Q: What does DFT (r2SCAN) give for Cs₂N₂F (C2/m, monoclinic)?
A: The highest vibration at Γ, without the longitudinal shift is 1899 cm⁻¹, the lowest optical vibration is 50 cm⁻¹ and the root-mean-square frequency of the vibrations is 508 cm⁻¹.

Q: What does r²SCAN+rVV10 give for KAg₂AsO₄ (I4̄2m, tetragonal)?
A: The highest vibration at Γ, without the longitudinal shift is 770 cm⁻¹.

Q: What does DFT (r2SCAN) give for NaAg₃Ga₂ (P6/mmm, hexagonal)?
A: The highest vibration at Γ, without the longitudinal shift is 208 cm⁻¹, the lowest optical vibration is 43 cm⁻¹ and the frequency of Na in step with its own copies is 123.8 cm⁻¹.

Task: estimate the DFT (r2SCAN) result for YPd2Si (Pnma).
Answer: highest vibration at Γ, without the longitudinal shift 343 cm⁻¹, lowest optical vibration 62 cm⁻¹ and frequency of Y in step with its own copies 144 cm⁻¹

Task: estimate the DFT (r2SCAN) result for ThBN (Cmcm, orthorhombic).
Answer: highest vibration at Γ, without the longitudinal shift 914 cm⁻¹ and strongest Raman line between 700 and 1400 cm⁻¹ 914 cm⁻¹

Q: What does DFT (r2SCAN) give for ε-cobalt monosilicide?
A: The highest vibration at Γ, without the longitudinal shift is 441 cm⁻¹, the lowest optical vibration is 205 cm⁻¹ and the root-mean-square frequency of the vibrations is 302.1 cm⁻¹.
In experiments on it, the highest zone-centre phonon is 423.4 cm⁻¹ (B20 cubic, single crystal, 40 K, inelastic neutron scattering).

Task: estimate the DFT (r2SCAN) result for RuAl₂ (I4/mmm, tetragonal).
Answer: highest vibration at Γ, without the longitudinal shift 457 cm⁻¹

Q: What does DFT (r2SCAN) give for Cs3P7 (P41)?
A: The highest vibration at Γ, without the longitudinal shift is 485 cm⁻¹, the scattering efficiency of the strongest Raman line between 700 and 1400 cm⁻¹ is 0.0 10⁻⁹ per cm and steradian and the scattering efficiency of all the Raman lines between 700 and 1400 cm⁻¹, longitudinal ones aside is 0.0 10⁻⁹ per cm and steradian.